DFT results

| Formula | Symmetry | Case | Functional | Remark | Result | experiment |
|---|---|---|---|---|---|---|
| rhombohedral LaY2ScO6 | R3 | - | PW91 | - | hole effective mass (harmonic mean over directions) 2.005 mₑ | - |
| orthorhombic AuCuSn8 | C222 | - | GGA-PBEsol | - | atomic volume 24.1 A^3/atom | - |
| SiGe3N4O2 | P1 | - | GGA-PBEsol | - | Hill shear modulus 67.70 GPa; VRH-averaged elastic modulus E 162.3 GPa; ω_max(Γ) of the simulation cell 978.8 cm-1; mixing energy relative to Ge2N2O and Si2N2O in the Cmc21 structure 1.439 meV atom⁻¹; Poisson's ratio from the Hill-averaged bulk and shear moduli 0.199; longitudinal sound velocity v_l (polycrystalline) 6.586 km/s | - |
| (110)-oriented tetragonal CoAl3 surface | P4/mmm | 9.7 Å film | GGA-PBE | - | mean NN distance 2.516 angstrom; distance between the top and bottom atomic planes of the slab 8.036 angstrom; closest atom–atom distance 2.389 angstrom | - |
| hexagonal CdS | - | Sb(Cd), 5.56% Sb | GGA-PBEsol | - | lattice parameter along the a axis 4.154 angstrom; c-axis length 6.748 angstrom; mean dopant-site bond length (CN = 4) 2.725 angstrom; relative change in volume per atom 1.603 % | - |
| (010)-oriented monoclinic ordered GeS0.2Te0.8 surface | Cm | 8.1 Å film | HSE06@PBE | - | CBM depth below vacuum 3.78 eV | - |
| tetragonal IrPd2NiGe2 | P-4m2 | - | PET-OMat-S (machine-learned potential) | - | Hill shear modulus 41.01 GPa; VRH-averaged elastic modulus E 113.4 GPa; C11 196.8 GPa; C12 132.3 GPa; C13 130.7 GPa; C33 295.7 GPa | - |
| (100)-oriented orthorhombic HfZrTi2N2 surface | Cmmm | 7.0 Å film | r²SCAN | - | density of states within about 0.2 eV of the Fermi energy 0.568 states/eV per atom | - |
| rhombohedral Mg2HfSnO6 | R3 | - | GGA-PBEsol | - | Hill shear modulus 93.36 GPa; VRH-averaged elastic modulus E 236.7 GPa; C11 302.2 GPa; C12 121.7 GPa; C13 104.3 GPa; C33 267.6 GPa | - |
| (001)-oriented monoclinic FeCo3 surface | P2/m | 8.1 Å film | GGA-PBEsol | - | vacuum work function 5.18 eV | - |
| monoclinic MoReS2Te2 | Cm | - | GGA-PBE | - | density of states within about 0.2 eV of the Fermi energy 0.434 states/eV per atom | - |
| Hf2TiCN2 | Imm2 | (010) surface, 9.0 Å film | SevenNet-l3i5 (machine-learned potential) | - | surface formation energy 1.52 J/m2 | - |
| (110)-oriented monoclinic Ni3Sn2Bi2 surface | C2/m | 11.6 Å film | r²SCAN | - | density of states within about 0.2 eV of the Fermi energy 0.437 states/eV per atom | - |
| LaB12 | Fm-3m | (001) surface, 3.8 Å film | GGA-PBE | - | surface formation energy 3.14 J/m2 | - |
| triclinic Y2Al3GaN6 | P1 | - | GGA-PBEsol | - | hole effective mass (harmonic mean over directions) 1.254 mₑ; mixing energy relative to YAl2N3 and YGa2N3 in the Cmc21 structure 1.357 meV atom⁻¹ | - |
| stishovite (SiO2) | - | (100) surface plane, 8.4 Å film | GGA-PBE | - | CBM depth below vacuum 4.31 eV | SiO2 (amorphous): electron affinity 0.9 eV (300 K, approximate) |
| rutile-type RuO2 | - | v(Ru) (q = 0), 24-atom cell, Ru-rich | PET-OMat-S (machine-learned potential) | - | defect formation enthalpy ΔH_f 2.80 eV | - |
| (110)-oriented tetragonal MoGeSi surface | I4mm | 4.6 Å film | GGA-PBEsol | - | vacuum work function 4.31 eV | - |
| (100)-oriented orthorhombic Fe2CoNi surface | Imm2 | 6.2 Å film | r²SCAN | doubtful: it includes the strain energy of another functional's geometry | surface formation energy 2.19 J/m2 | - |
| HfMo2Si6 | C222 | - | PET-OMAD-S (machine-learned potential) | - | min. optical phonon freq. at Γ (imag. as negative) 132.2 cm-1 | - |
| (010)-oriented monoclinic ScIn2AlN4 surface | Cm | 8.5 Å film | GGA-PBE | - | CBM depth below vacuum 3.64 eV | - |
| 1T-SnSe2 | P-3m1 | free-standing 2D crystal, 5 layers | RPBE+D3 | - | ionization energy 5.90 eV | - |
| ZnCdO2 | P4/mmm | - | MACE-MPA-0 (machine-learned potential) | - | incompressibility 146 GPa | - |
| Cu6AlSn | Pmm2 | neutral Al vacancy, 32-atom cell | GGA-PBEsol | - | average outward breathing displacement of the defect's nearest neighbours -0.012 angstrom; maximum host-atom displacement 0.028 angstrom | - |
| NaNO2 | Imm2 | (100) surface, 3.5 Å film | r²SCAN | - | surface formation energy 0.22 J/m2 | - |
| cubic Ta6SnPb | Pm-3 | - | GGA-PBEsol | doubtful | density of states within about 0.4 eV of the Fermi energy 0.896 states/eV per atom | - |
| (11-20)-oriented rhombohedral ordered CdSe0.2Te0.8 surface | R3m | 6.8 Å film | GGA-PBEsol | - | ionization energy 5.32 eV | - |
| (100)-oriented tetragonal VMnP surface | P4/nmm | 3.5 Å film | GGA-PBE | - | surface formation energy 2.19 J/m2 | - |
| BaLiTeF | P4/nmm | (100) surface, 6.7 Å film | PBE0@PBE | - | ionization energy 4.75 eV | - |
| chlorargyrite (AgCl) | - | - | DFT-LDA | - | atomic volume 19.5 A^3/atom | volume 21.33 Å³/atom (diffraction) |
| monoclinic ordered W0.25Mo0.75O3 | Pm | - | rVV10 | - | E_form -2.13 eV/atom | - |
| cubic SrSn3 | Pm-3m | - | GGA-PBE | - | atomic volume 29.0 A^3/atom | - |